Simulation summary

| Crystal | Space group | System | Method | Remark | Result | measured |
|---|---|---|---|---|---|---|
| Ga3PAsSb | Cm | - | HSE | - | formation enthalpy -0.35 eV/atom | - |
| Ag-Al compound Ag5Al7 | Cmmm | - | SevenNet-0 (machine-learned potential) | - | bulk modulus B_0 89 GPa | - |
| W-Ni compound WNi2 | P6/mmm | neutral point defect V_W, 36-atom cell, Ni-rich growth conditions | r2SCAN+rVV10 | - | energy of formation 3.81 eV | - |
| CaTe3O8 | C2/c | P substituting for O (site 2 of 4), 1 in 16 | r2SCAN+D3(BJ)-ATM | - | substitution energy E_sub 4.37 eV | - |
| Ga2TeSe2 | P1 | - | GGA-PBEsol | - | calculated band gap 1.05 eV | - |
| ZrAuIn | P63mc | (11-20) surface, 9.1 Å film | LDA | - | work function φ 4.64 eV | - |
| NaBa4CuC2O10 | I-42m | neutral point defect V_Ba, 36-atom supercell, elemental reference states | r²SCAN | - | energy of formation 8.07 eV | - |
| scandium silver selenide ScAgSe2 | P2_12_12_1 | (100) surface, t_film = 6.0 Å | HISS+SOC | - | calculated lowest direct bandgap 2.471 eV | - |
| spinel manganese dioxide | - | - | r²SCAN | not the ground state | max. atomic spin moment m_s 2.711 μB | MnO2 (P42/mnm): ordered moment = 2.34 μB (for Mn) |
| NbRuGe | P-6m2 | - | PET-MAD-S 1.6 (machine-learned potential) | - | bulk modulus B_0 190 GPa | - |
| MgGa2Se2Te2 | P1 | Al substituting for Mg, 1 in 5 | r2SCAN+rVV10 | doubtful: it includes the strain energy of another functional's geometry | substitution energy E_sub 2.01 eV | - |
| La-Y-Au-Zn compound LaYAuZn | P4mm | neutral point defect Au_i, 32-atom supercell, elemental reference states | SevenNet-0 (machine-learned potential) | - | energy of formation -0.24 eV | - |
| KCrS2O8 | P-3 | - | HSE | - | calculated width of the largest electronic gap close to E_F 5.059 eV; calculated gap between the highest occupied and lowest unoccupied levels 5.059 eV; max. atomic spin moment m_s 2.602 μB | - |
| Sc2Te3 | C2/m | (010) surface, 12.2 Å film | GGA-PBEsol | - | CBM depth below vacuum 4.42 eV | - |
| magnesium scandium hafnium oxide MgSc2HfO6 | R3 | neutral point defect Sc_i, 40-atom supercell, elemental reference states | GGA-PBEsol | - | energy of formation 2.81 eV | - |
| rubidium rhodium fluoride Rb2RhF6 | P-3m1 | - | GGA-PBEsol | - | formation enthalpy -2.23 eV/atom | - |
| Pb3SnS4 | Pm | neutral S vacancy (site 3 of 4), 32-atom cell | r2SCAN0 | - | calculated width of the largest electronic gap close to E_F 0.862 eV; calculated gap between the highest occupied and lowest unoccupied levels 0.862 eV | - |
| RbNaCuAs | P21/m | - | HSE | - | direction-averaged hole mass m_h (harmonic mean) 1.225 m_e | - |
| Zn4Sn3SiP8 | C2 | - | HSE | doubtful: it includes the strain energy of another functional's geometry | formation enthalpy -0.27 eV/atom | - |
| TlPO3 | P21/c | - | GGA-PBEsol | - | volume per atom 16.3 Å³/atom | - |
| Nb-Ru-Rh-Al compound NbRu2RhAl2 | P4mm | point defect Co_Ru (14-fold site), on 1 of 8 sublattice sites | GGA-PBEsol | - | substitution energy E_sub 0.47 eV | - |
| Ti-Cu compound TiCu4 | I4/m | (100) surface, t_film = 11.6 Å | r²SCAN | - | calculated band gap 0.00 eV | - |
| Sr-Au-Zn-Al compound Sr2AuZn4Al3 | P-4m2 | neutral point defect V_Al (4-fold site), supercell of 40 atoms | r2SCAN+SOC | - | density of electronic states g(E) within roughly 0.4 eV on either side of the Fermi level 0.421 states/eV per atom | - |
| Ni-Sn compound Ni2Sn3 | - | (0001) slab, thickness ≈ 12 Å | HSE12s | doubtful | density of electronic states g(E) within roughly 0.2 eV on either side of the Fermi level 0.378 states/eV per atom | - |
| trirutile Ta2VO6 | - | point defect Bi_Ta, on 1 of 8 sublattice sites | GGA-PBEsol | not the ground state | net spin magnetic moment per cell 10 μB; max. atomic spin moment m_s 1.730 μB | - |
| La-Pd-Sn compound La2Pd6Sn | P-3m1 | (10-11) surface, t_film = 7.7 Å | r2SCAN+D3(BJ)-ATM | - | work function φ 2.84 eV | - |
| AgTaS3 | Cmcm | Au substituting for Ag, 1 in 6 | r²SCAN | - | substitution energy E_sub 0.31 eV | - |
| ScGeTe3 | - | 2D form | r²SCAN | - | work function φ 5.46 eV | - |
| molybdenum ditelluride | P-6m2 | 2D form, 4 monolayers | HSE | - | calculated band gap 1.37 eV | MoTe2 (P63/mmc): optical gap = 1.1 eV (monolayer, direct) |
| titanium dioxide-II | Pbcn | - | PBEsol+DMFT | - | largest long-lived d-shell local moment in the paramagnetic state 0.010 μB; largest instantaneous d-electron local moment 1.154 μB | - |
| Cd4Sn5GeO16 | P-1 | neutral point defect V_O (site 5 of 8), 26-atom supercell, elemental reference states | SevenNet-0+D3(BJ) (machine-learned potential) | - | energy of formation 2.89 eV | - |
| Fe-Pd-Ag compound Fe2Pd8Ag | C2/m | (100) surface, t_film = 13.2 Å | HSE | - | calculated band gap 0.00 eV | - |